First-principles data

Task: estimate the PBE+D3(BJ) result for monoclinic gallium(III) sulfide [No. 9].
Answer: volume 21.4 Å³ per atom
When it is measured, the volume is 21.34 Å³/atom (294 K, diffraction).

Q: What does PBE+U give for Fe₂Rb₆O₅ [No. 8]?
A: The largest spin moment on one atom is 3.660 μB.

Task: estimate the PBEsol result for SnCa₂Sb [No. 38].
Answer: density of states within about 0.2 eV of the Fermi level 0.563 states/eV per atom and mean Fermi velocity 4.812 10⁵ m/s

Q: What does PBE give for tungsten mononitride [No. 186] (+2.4% biaxial strain in the (10-10) plane)?
A: The density of states within about 0.2 eV of the Fermi level is 0.626 states/eV per atom and the mean Fermi velocity is 4.224 10⁵ m/s.

Q: What does PBEsol give for Lu2ScAlO6 [P-6m2]?
A: The calculated smallest direct gap is 2.876 eV.

Task: estimate the PBE result for AlCu₃Co₂ [No. 227].
Answer: lattice constant a 10.62 Å

Task: estimate the AM05 result for Co [Fm-3m].
Answer: net magnetic moment 1.63 μB per atom
In experiments on Co (Fm-3m), the saturation moment per atom is 1.751 μB (β).

Task: estimate the PBEsol result for Cd₆S₃Se₂Te [No. 10].
Answer: density 6.555 g/cm³, mean distance to the nearest neighbour 2.678 Å, lattice constant a 6.981 Å, lattice constant b 3.940 Å, lattice constant c 9.728 Å and β of the conventional cell 90.49 °

Q: What does LDA give for a 2D form of SnCuO₂ (+2.25% biaxial strain in its plane) (remark: doubtful)?
A: The work function is 5.42 eV.

Task: estimate the r2SCAN result for Zr4GeBi7 [Pm].
Answer: density of states within about 0.4 eV of the Fermi level 0.338 states/eV per atom

Q: What does PBEsol give for IrTi₃Si₄ [No. 6] (-3% uniaxial strain along [001])?
A: The density of states within about 0.2 eV of the Fermi level is 0.544 states/eV per atom, the energy relative to the unstrained cell is 5.387 meV/atom and the uniaxial stress, positive in tension is -4.102 GPa.

Q: What does PBE+SOC give for ZrMg [No. 187]?
A: The density of states within about 0.2 eV of the Fermi level is 0.653 states/eV per atom.

Task: estimate the MACE-MPA-0 (machine-learned potential) result for pyrite iron(II) disulfide.
Answer: volume 13.3 Å³ per atom
Experimentally, it has a volume of 13.24 Å³/atom (diffraction).

Q: What does PBE give for ZrHf₃O₈ [No. 25] (remark: doubtful: it includes the strain energy of another functional's geometry)?
A: The formation energy is -3.52 eV per atom.

Task: estimate the rev-vdW-DF2 result for SnGe₃SSe₃ [No. 6] (+3% uniaxial strain along [001], other dimensions held).
Answer: mean distance to the nearest neighbour 2.569 Å, shortest distance from Se to its first shell of neighbours 2.582 Å and longest distance from Se to its first shell of neighbours 2.839 Å

Q: What does SCAN give for sodium chloride?
A: The volume is 21.4 Å³ per atom.
Experimentally, NaCl (Fm-3m) has a volume of 22.43 Å³/atom (298 K, diffraction).

Task: estimate the GFN1-xTB (tight binding) result for SnSi4C5 [I-4m2] (-3% biaxial strain in the (100) plane).
Answer: calculated smallest direct gap 1.805 eV

Task: estimate the PBE result for HfSiN₂ [No. 123].
Answer: density 8.690 g/cm³, mean distance to the nearest neighbour 2.230 Å, lattice constant a 3.153 Å, lattice constant c 4.509 Å and mean distance from the Si site to its 6 nearest neighbours 2.238 Å

Q: What does PET-MAD-S 1.6 (machine-learned potential) give for In3GaPSb3 [Pmm2] (+1.2% uniaxial strain along [001])?
A: The volume is 31.0 Å³ per atom.

Task: estimate the PBE result for Pt₄GeSi₃ [No. 6] (-1.2% biaxial strain in the (100) plane).
Answer: volume 15.6 Å³ per atom

Q: What does rVV10 give for GeBi₂Te₄ [No. 160] (-1.5% biaxial strain in the (0001) plane)?
A: The strain normal to the (0001) plane is 1.691 %.

Task: estimate the PET-OMat-S+D3(BJ) (machine-learned potential) result for SnZn₂GeN₄ [No. 7] (at 5 GPa).
Answer: volume 12.1 Å³ per atom

Q: What does WC give for SbRuO₃ [No. 161] (remark: doubtful: it includes the strain energy of another functional's geometry)?
A: The formation energy is -1.01 eV per atom.

Task: estimate the PBEsol result for GaAgCs₂Cl₆ [No. 123].
Answer: volume 26.4 Å³ per atom